Computed values

formula & symmetry & case & experimental value & theory & remark & result \\
\hline
AlB2N2P & No. 119 & [110] axis strained uniaxially by -3% & - & DFT (PBEsol) & - & strain energy per atom 7.676 meV atom⁻¹; tension-positive uniaxial stress -8.583 GPa \\
magnesium metaniobate & No. 12 & cell parameters taken from MgV2O6 & - & DFT (PBEsol) & - & softest optical mode frequency at q = 0 (negative if unstable) 107.5 cm-1 \\
silicon(IV) oxide & No. 14 & - & SiO2 (amorphous): electronic permittivity 2.25; SiO2 (amorphous, fused silica): refractive index 1.55 (at 200 nm) & r2SCAN+D4 & - & orientationally averaged electronic relative permittivity ε_r,∞ 2.200; orientationally averaged refractive index in the long-wavelength limit 1.483 \\
Ba2IrPdO6 & Fm-3m & - & - & TM & not the ground state; doubtful: a missing or small moment may come from starting with too little spin, or none & net magnetic moment μ 0.00 Bohr magnetons per atom \\
M-YTaO4 & C2/c & at 3 GPa & YTaO4 (C2/c) at ambient pressure: highest zone-centre phonon 825 cm⁻¹ (powder, Raman at room temperature) & MACE-MPA-0 (machine-learned potential) & without LO-TO splitting & maximum zone-center phonon frequency (no LO-TO splitting) 790 cm-1 \\
LiLuS2 & I41/amd & - & - & SCAN+rVV10 & - & enthalpy of formation -2.13 eV atom⁻¹ \\
Hg4MgSTe4 & No. 44 & [001] axis strained uniaxially by -1% & - & r2SCAN meta-GGA & - & mean atomic volume 32.7 Å³/atom \\
PtRh2Co & No. 119 & cell parameters taken from RuRh2Pt & - & HSE06 hybrid DFT & - & calculated E_gap 0.00 eV \\
AlBN2 & No. 8 & biaxially strained by +1% in the (100) plane & - & HSE06+BSE & - & binding energy of the lowest zero-momentum exciton 0.365 eV; energy of the first bright exciton 4.288 eV; real part of the complex refractive index at 589 nm with excitonic effects 2.338 \\
InAgZr2 & No. 123 & - & - & HSE06 hybrid DFT & - & bulk modulus B_0 105 GPa \\
AlFe2Ge & No. 123 & - & - & DFT (PBEsol) & - & net magnetic moment μ 0.04 Bohr magnetons per atom \\
AgCu2Nb & No. 123 & - & - & WC & - & mean atomic volume 14.4 Å³/atom \\